{"formula": "Sc2In", "sg": "P63/mmc", "case": "-1.2% biaxial strain in the (10-10) plane", "xc": "WC", "average DOS within approximately ±0.2 eV of the Fermi level [states/eV per atom]": 1.385, "E_strained − E_unstrained [meV atom⁻¹]": 2.626, "mean in-plane stress (negative in compression) [GPa]": -1.707}
{"formula": "Sn5Ge3C4", "sg": "P3m1", "xc": "PBEsol", "average DOS within approximately ±0.4 eV of the Fermi level [states/eV per atom]": 0.205}
{"formula": "SrAg2O2", "sg": "I41/amd", "xc": "r2SCAN", "theoretical energy band gap [eV]": 1.79}
{"formula": "trirutile nickel tantalate", "xc": "PBEsol", "remark": "doubtful", "hole eff. mass (directional harmonic avg.) [mₑ]": 3.203}
{"formula": "ReAl6", "sg": "Cmcm", "case": "+2.4% uniaxial strain along [100]", "xc": "PBE", "V/N [Å^3/atom]": 16.6}
{"formula": "tin(IV) sulfide", "sg": "Fd-3m", "xc": "r2SCAN+rVV10", "relative energy vs. the P63mc polymorph [meV atom⁻¹]": 2.05}
{"formula": "CdHgS2", "sg": "Pmn21", "xc": "MACE-MPA-0+D3(BJ) (machine-learned potential)", "lowest zone-center optical phonon frequency (negative if imaginary) [cm^-1]": 19.96}
{"formula": "wurtzite aluminium antimonide", "sg": "P63mc", "case": "-1% biaxial strain in the (11-20) plane", "xc": "HSE06@PBE", "theoretical direct gap Eg,dir [eV]": 1.487, "experiment": "unstrained AlSb (zincblende, F-43m): smallest direct gap 2.3 eV (295 K, critical point E0, electroreflectance)"}
{"formula": "WZ indium(III) arsenide", "case": "+1% biaxial strain in the (0001) plane", "xc": "GFN1-xTB (tight binding)", "lowest zone-center optical phonon frequency (negative if imaginary) [cm^-1]": 17.39}
{"formula": "TlGaSe2", "sg": "I4/mcm", "xc": "LDA", "remark": "doubtful: the gap is so narrow that the bands may be crossed or inverted", "theoretical direct gap Eg,dir [eV]": 0.039}
{"formula": "InSbSe2Te", "case": "ultrathin sheet", "xc": "PBE", "electron band mass [mₑ]": 0.26}
{"formula": "SnCdSSe", "sg": "R3m", "case": "on the lattice of SnGeSSe", "xc": "PBEsol", "remark": "without LO-TO splitting", "highest Γ-point phonon frequency [cm^-1]": 195}
{"formula": "Sr2HfZrO6", "sg": "P4/mmm", "case": "on the lattice of Sr2HfTiO6", "xc": "PBE", "theoretical direct gap Eg,dir [eV]": 3.705}
{"formula": "GaB5N4As2", "sg": "P3m1", "case": "at 4 GPa", "xc": "LDA", "V/N [Å^3/atom]": 10.3}
{"formula": "rock-salt InN", "sg": "Fm-3m", "xc": "LDA", "V/N [Å^3/atom]": 12.1, "experiment": "InN (P63mc): volume 15.39 Å³/atom (diffraction)"}
{"formula": "In7P6As", "sg": "Imm2", "case": "-1% uniaxial strain along [001]", "xc": "PET-OMat-S (machine-learned potential)", "V/N [Å^3/atom]": 26.8}